monoclinic aluminum tin oxide (Al2SnO5) (Cm, No. 8) by HSEsol → atomic volume 11.9 A^3/atom
cubic lithium copper oxide (LiCuO2) (Fd-3m, No. 227) by r2SCAN+U+rVV10 → atomic volume 8.4 A^3/atom
LiPt5Cu2Zn2H2 (P4/mmm) by DFT-PBEsol → atomic volume 11.6 A^3/atom
ScIrTe3 (Pna21), no spin by DFT-r2SCAN → atomic volume 24.9 A^3/atom
orthorhombic WSCl2 (Cmcm, No. 63) by r2SCAN+U+rVV10 → atomic volume 24.2 A^3/atom
tetragonal VNiPt2 intermetallic (I4/mmm, No. 139) by DFT-r2SCAN → atomic volume 13.5 A^3/atom
orthorhombic GaCuSeS (I212121, No. 24) by DFT-r2SCAN → atomic volume 20.1 A^3/atom
monoclinic lead sulfide (PbS3) (P21/m, No. 11) by optB86b-vdW → atomic volume 25.3 A^3/atom
monoclinic Mo11Sc9Ge4Si12 (Pm, No. 6) by DFT-r2SCAN → atomic volume 16.0 A^3/atom
monoclinic yttrium bismuth oxide (YBiO4) (P2/c, No. 13) by DFT-r2SCAN → atomic volume 13.2 A^3/atom
rhombohedral InPd2Fe6LaSb24 (R-3, No. 148) by DFT-r2SCAN → atomic volume 23.0 A^3/atom
rhombohedral SnSb4As3 (R3m, No. 160) by DFT-r2SCAN → atomic volume 28.2 A^3/atom
Heusler SnHfRu2 by r2SCAN+rVV10 → atomic volume 16.2 A^3/atom
TiGe2 (P6222) by DFT-r2SCAN → atomic volume 15.8 A^3/atom [experiment: TiGe2 (Fddd): volume = 15.97 Å³/atom (diffraction)]
orthorhombic manganese platinum oxide (Mn2PtO6) (Pbcn, No. 60) by r2SCAN+U → atomic volume 9.7 A^3/atom
monoclinic thallium lead oxide (Tl2Pb2O3) (C2/c, No. 15) by DFT-r2SCAN → atomic volume 22.7 A^3/atom